DFT results

PtWZr6 in I4/mmm by HSE06 (remark: without LO-TO splitting) -> highest-frequency Γ mode without LO–TO splitting 211 cm^-1
Mo2S7SeW2 in P3m1 by HSE06+D3(BJ) (remark: without LO-TO splitting) -> highest-frequency Γ mode without LO–TO splitting 502 cm^-1
Rb2SiH6 in Fm-3m, on the lattice of Cs2SiH6 by LDA (remark: without LO-TO splitting) -> highest-frequency Γ mode without LO–TO splitting 1710 cm^-1; vs lab value: unstrained Rb2SiH6 (Fm-3m): highest zone-centre phonon = 1742 cm⁻¹ (powder, Raman)
As2Ir2Sr in I4/mmm by vdW-DF3-opt2 (remark: without LO-TO splitting) -> highest-frequency Γ mode without LO–TO splitting 258 cm^-1
Al2B6N5P3 in P3m1 by GFN1-xTB (tight binding) (remark: without LO-TO splitting) -> highest-frequency Γ mode without LO–TO splitting 1017 cm^-1
Al3Pd2Sr in P6/mmm by PET-MAD-S 1.6 (machine-learned potential) (remark: without LO-TO splitting) -> highest-frequency Γ mode without LO–TO splitting 356 cm^-1
InNi2PdSb in P3m1 by r²SCAN (remark: without LO-TO splitting) -> highest-frequency Γ mode without LO–TO splitting 270 cm^-1
YZn4Ag in F-43m by GGA-PBEsol (remark: without LO-TO splitting) -> highest-frequency Γ mode without LO–TO splitting 253 cm^-1
Na2O4Rb2Th in C2/m by r²SCAN (remark: without LO-TO splitting) -> highest-frequency Γ mode without LO–TO splitting 525 cm^-1
AlPS4 in I-4, +0.5% biaxial strain in the (001) plane by GGA-PBEsol (remark: without LO-TO splitting) -> highest-frequency Γ mode without LO–TO splitting 543 cm^-1
Y3PdAg2 in P4/mmm by PET-MAD-S 1.6 (machine-learned potential) (remark: without LO-TO splitting) -> highest-frequency Γ mode without LO–TO splitting 158 cm^-1
CrTa5 in C2/m, uniaxial strain ε = -2% along [001] by GGA-PBEsol (remark: without LO-TO splitting) -> highest-frequency Γ mode without LO–TO splitting 238 cm^-1
PNO2Cl6 in C2/m by rVV10 (remark: without LO-TO splitting) -> highest-frequency Γ mode without LO–TO splitting 2248 cm^-1
Al2CoTi in P4/mmm by EAM (force field) (remark: without LO-TO splitting) -> highest-frequency Γ mode without LO–TO splitting 318 cm^-1
SnTe4Ti in P3m1, ε_biax = +0.75% in the (0001) plane by rVV10 (remark: without LO-TO splitting) -> highest-frequency Γ mode without LO–TO splitting 213 cm^-1
GaGeTe in C2/m, uniaxial strain ε = +2.25% along [100] by BEEF-vdW (remark: doubtful: differences from other cells or methods may come from unequal k-meshes, smearings or other settings; without LO-TO splitting) -> highest-frequency Γ mode without LO–TO splitting 272 cm^-1; vs lab value: unstrained GaGeTe (alpha, trigonal layered, R-3m): highest zone-centre phonon = 296 cm⁻¹ (300 K, Raman scattering)
InPt5 in P-62m by HSEsol (remark: without LO-TO splitting) -> highest-frequency Γ mode without LO–TO splitting 182 cm^-1
Br3INb2O2 in P1, uniaxial strain ε = +1% along [010] by rVV10 (remark: without LO-TO splitting) -> highest-frequency Γ mode without LO–TO splitting 426 cm^-1
Ge2NiPtSi2 in R-3m, uniaxial strain ε = +2.4% along [0001] by GGA-PBEsol (remark: without LO-TO splitting) -> highest-frequency Γ mode without LO–TO splitting 289 cm^-1
AuLaSSrTe2 in Cmcm, ε_biax = +0.8% in the (001) plane by r²SCAN (remark: without LO-TO splitting) -> highest-frequency Γ mode without LO–TO splitting 239 cm^-1
CdMgS4Zn2 in Cm by GGA-PBEsol (remark: without LO-TO splitting) -> highest-frequency Γ mode without LO–TO splitting 351 cm^-1
Ru2Ge3 in P-4c2, +1.5% biaxial strain in the (001) plane by GGA-PBEsol (remark: without LO-TO splitting) -> highest-frequency Γ mode without LO–TO splitting 320 cm^-1
AlIn3PSb3 in R3m, with the lattice vectors of Ga3AlPSb3 by MACE-MPA-0 (machine-learned potential) (remark: without LO-TO splitting) -> highest-frequency Γ mode without LO–TO splitting 448 cm^-1
AlAs2B3P2 in P3m1 by r²SCAN (remark: without LO-TO splitting) -> highest-frequency Γ mode without LO–TO splitting 744 cm^-1
AuLiNi6Pt4 in I4/mmm, with the lattice vectors of Pt4Pd6LiAu by r²SCAN (remark: doubtful: the result may have an error that comes from the set-up or the analysis; without LO-TO splitting) -> highest-frequency Γ mode without LO–TO splitting 371 cm^-1
N4Ti3 in R-3m by PET-OMAD-S (machine-learned potential) (remark: without LO-TO splitting) -> highest-frequency Γ mode without LO–TO splitting 712 cm^-1
AlAs2Ga3InSb3 in Cm by GGA-PBEsol (remark: without LO-TO splitting) -> highest-frequency Γ mode without LO–TO splitting 321 cm^-1
AlO4P in P21, ε_biax = +1.2% in the (001) plane by r²SCAN (remark: without LO-TO splitting) -> highest-frequency Γ mode without LO–TO splitting 1266 cm^-1
Ge9Si in R3m by r²SCAN (remark: without LO-TO splitting) -> highest-frequency Γ mode without LO–TO splitting 397 cm^-1
CN3Nb4 in Pmm2 by MACE-MPA-0 (machine-learned potential) (remark: without LO-TO splitting) -> highest-frequency Γ mode without LO–TO splitting 580 cm^-1
Au2TiZn in P4/mmm by GGA-PBEsol (remark: without LO-TO splitting) -> highest-frequency Γ mode without LO–TO splitting 234 cm^-1
chalcopyrite ZnGeAs2 in I-42d by LDA (remark: without LO-TO splitting) -> highest-frequency Γ mode without LO–TO splitting 275 cm^-1; vs lab value: highest zone-centre phonon = 276 cm⁻¹ (room-temperature micro-Raman)